Computed values

Y₂BiSe (#194) (compare: mixture) was studied in DFT (LDA), where its V_LDA equals 26.01 A^3/atom and its LDA-calculated formation enthalpy ΔH_f at 0 K equals -1.435 eV/atom. Within DFT (LDA), FeCoAu₂ (#123) (compare: mixture) is found to have a V_LDA of 13.70 A^3/atom, a LDA-calculated formation enthalpy ΔH_f at 0 K of 0.275 eV/atom and a maximum local magnetic moment (LDA) of 2.86 μ_B. Fe₂Be₁₇ (#166) (compare: mixture) was studied in DFT (LDA), where its V_LDA equals 7.70 A^3/atom, its LDA-calculated formation enthalpy ΔH_f at 0 K equals -0.110 eV/atom and its maximum local magnetic moment (LDA) equals 0.00 μ_B. Within DFT (LDA), Fe₂TaSi (#225) (compare: mixture) is found to have a V_LDA of 11.78 A^3/atom, a LDA-calculated formation enthalpy ΔH_f at 0 K of -0.472 eV/atom and a maximum local magnetic moment (LDA) of 0.69 μ_B. Within DFT (LDA), HfMnZn₂ (#186) (compare: mixture) is found to have a V_LDA of 14.21 A^3/atom, a LDA-calculated formation enthalpy ΔH_f at 0 K of -0.073 eV/atom and a maximum local magnetic moment (LDA) of 2.94 μ_B. BeAl₂O₄ (#227) (compare: structure) was studied in DFT (LDA), where its V_LDA equals 7.93 A^3/atom and its LDA-calculated formation enthalpy ΔH_f at 0 K equals -3.287 eV/atom. In experiments on BeAl2O4 (Pnma), the volume is 8.16 Å³/atom (diffraction). In experiments on BeAl2O4 (chrysoberyl, Pnma), the formation enthalpy is -549.8 kcal/mol. Within DFT (LDA), Ta₂ReOs (#225) (compare: elements) is found to have a V_LDA of 15.52 A^3/atom and a LDA-calculated formation enthalpy ΔH_f at 0 K of -0.319 eV/atom. Within DFT (LDA), NaCdAs (#129) (compare: structure) is found to have a V_LDA of 22.07 A^3/atom and a LDA-calculated formation enthalpy ΔH_f at 0 K of -0.361 eV/atom. In experiments on NaCdAs (Pnma), the volume is 22.71 Å³/atom (diffraction). NaNbO₃ (#227) (compare: structure) was studied in DFT (LDA), where its V_LDA equals 13.67 A^3/atom and its LDA-calculated formation enthalpy ΔH_f at 0 K equals -2.680 eV/atom. As measured, NaNbO3 (Pbcm) has a volume of 11.89 Å³/atom (diffraction). As measured, NaNbO3 (rhombic, Pbcm) has a formation enthalpy of -1325 kJ/mol (298 K). Within DFT (LDA), Rh(NO₂)₃ (#146) (compare: elements) is found to have a V_LDA of 10.87 A^3/atom and a LDA-calculated formation enthalpy ΔH_f at 0 K of -0.720 eV/atom. Within DFT (LDA), zinc blende BN (compare: structure) is found to have a V_LDA of 5.74 A^3/atom and a LDA-calculated formation enthalpy ΔH_f at 0 K of -1.560 eV/atom. Experiment gives it a volume of 5.91 Å³/atom (diffraction) and a formation enthalpy of -266.8 kJ/mol (cubic (c-BN), 298 K, fluorine combustion calorimetry). Nb₂Tc (#139) (compare: elements) was studied in DFT (LDA), where its V_LDA equals 16.00 A^3/atom and its LDA-calculated formation enthalpy ΔH_f at 0 K equals -0.250 eV/atom. NbCoB (#189) (compare: mixture) was studied in DFT (LDA), where its V_LDA equals 10.47 A^3/atom, its LDA-calculated formation enthalpy ΔH_f at 0 K equals -0.617 eV/atom and its maximum local magnetic moment (LDA) equals 0.06 μ_B. D03 Fe₃Ga (compare: structure) was studied in DFT (LDA), where its V_LDA equals 10.94 A^3/atom, its LDA-calculated formation enthalpy ΔH_f at 0 K equals -0.012 eV/atom and its maximum local magnetic moment (LDA) equals 2.29 μ_B. When Fe3Ga (Pm-3m) is measured, the volume is 12.45 Å³/atom (diffraction). Within DFT (LDA), Fr₂InCmCl₆ (#225) (compare: mixture) is found to have a V_LDA of 33.78 A^3/atom, a LDA-calculated formation enthalpy ΔH_f at 0 K of -1.957 eV/atom and a maximum local magnetic moment (LDA) of 6.46 μ_B. cubic CoSe2 (Pa-3) (compare: elements) was studied in DFT (LDA), where its V_LDA equals 15.30 A^3/atom, its LDA-calculated formation enthalpy ΔH_f at 0 K equals -0.413 eV/atom and its maximum local magnetic moment (LDA) equals 0.00 μ_B. As measured, CoSe2 (Pa-3) has a volume of 16.76 Å³/atom (diffraction) and a formation enthalpy of -105.5 kJ/mol (298.15 K, selected mean of calorimetric and electrochemical cell values). Within DFT (LDA), Mg₂VO₄ (#8) (compare: mixture) is found to have a V_LDA of 9.99 A^3/atom, a LDA-calculated formation enthalpy ΔH_f at 0 K of -2.775 eV/atom and a maximum local magnetic moment (LDA) of 0.77 μ_B.